Within B1WC, B4NP3 (#156) is found to have a calculated minimum vertical band gap of 1.545 eV. D022 TaAl3 (I4/mmm) (-1.5% biaxial strain in the (100) plane) was studied in DFT-PBEsol, where its density of states N(E) averaged over approximately EF ± 0.2 eV equals 0.163 states/eV per atom, its average electron speed at the Fermi level equals 3.345 10⁵ m/s, its energy difference ΔE with respect to the unstrained lattice equals 6.550 meV atom⁻¹ and its average in-plane normal stress (+ tensile, − compressive) equals -4.594 GPa. Within DFT-r2SCAN, HgLaCsBr6 (#149) (at 1 GPa) is found to have an ε∞ (isotropic average) of 3.282, a zero-frequency electronic refractive index (directional average) of 1.812 and a refractive index difference ne − no of -0.107. Within DFT-r2SCAN, CuZnTiHf (#99) is found to have an enthalpy of formation of -0.15 eV/atom. Within r2SCAN+rVV10, ZnCd6Te7 (#160) is found to have an enthalpy of formation of -0.50 eV/atom. Within DFT-HSE06, CuPbBi (F-43m) is found to have an enthalpy of formation of 0.07 eV/atom. Within DFT-PBEsol, CaF2-type nickel disilicide (+0.75% biaxial strain in the (110) plane) is found to have a density of states N(E) averaged over approximately EF ± 0.2 eV of 0.301 states/eV per atom, an average electron speed at the Fermi level of 6.604 10⁵ m/s, an energy difference ΔE with respect to the unstrained lattice of 1.062 meV atom⁻¹ and an average in-plane normal stress (+ tensile, − compressive) of 1.781 GPa. BiLi2Rb (#59) was studied in PBEsol+SOC, where its arithmetic mean of the Voigt and Reuss shear moduli equals 9.47 GPa, its Hill Young's modulus EH equals 23.42 GPa, its ν (Hill average) equals 0.237, its polycrystalline P-wave velocity equals 2.559 km/s, its polycrystalline transverse sound velocity equals 1.503 km/s and its Debye temperature from elastic constants equals 158.7 K. ordered Hf0.5Ti1.5Zn (#99) was studied in DFT-r2SCAN, where its density of states N(E) averaged over approximately EF ± 0.2 eV equals 0.844 states/eV per atom, its direction-averaged Drude plasma frequency equals 3.733 eV, its ħω_p,ab equals 4.053 eV, its intraband plasma energy for polarisation parallel to the c axis equals 2.992 eV, its directionally averaged resistivity–mean free path product equals 11.84 10⁻¹⁶ Ω m² and its in-plane ρλ product equals 10.13 10⁻¹⁶ Ω m². Within HSE12, MgNaRbO2 (#15) (at 5 GPa) is found to have a calculated minimum vertical band gap of 5.174 eV. Within PET-OMat-S (machine-learned potential), V2Sn (I4/mmm) is found to have a volume per atom of 16.0 Å3/atom. lithium zinc iodide (#65) was studied in r2SCAN+D3(BJ) (remark: without LO-TO splitting), where its top zone-centre optical mode equals 291 cm-1. Within PBEsol+D3, ordered HgGe0.5Si0.5As2 (#82) (+2% uniaxial strain along [001]) is found to have an energy difference ΔE with respect to the unstrained lattice of 1.374 meV atom⁻¹ and a uniaxial stress (+ tensile, − compressive) of 0.971 GPa. sodium thiophosphate (#31) was studied in DFT-PBEsol, where its ε∞ (isotropic average) equals 3.398 and its zero-frequency electronic refractive index (directional average) equals 1.843. Within r2SCAN-L, indium bismuthide (#216) is found to have a volume per atom of 39.4 Å3/atom. When InBi (P4/nmm) is measured, the volume is 29.88 Å³/atom (diffraction). ordered CdSe0.125Te0.875 (#115) was studied in BLYP+D3(BJ), where its enthalpy of formation equals -0.27 eV/atom.